Computed values

At the BLYP level, spinel cadmium chromium selenide [Fd-3m] shows a net magnetization of 0.86 μ_B/atom. Experiment gives CdCr2Se4 (Fd-3m) a saturation moment per atom of 0.771 μB (spinel, 4 K). At the BEEF-vdW level, monoclinic NaVSi2O6 [C2/c] shows a bulk modulus of 110 GPa. Experiment gives it a bulk modulus of 114.7 GPa (single crystal, single-crystal XRD in diamond-anvil cell to 11 GPa).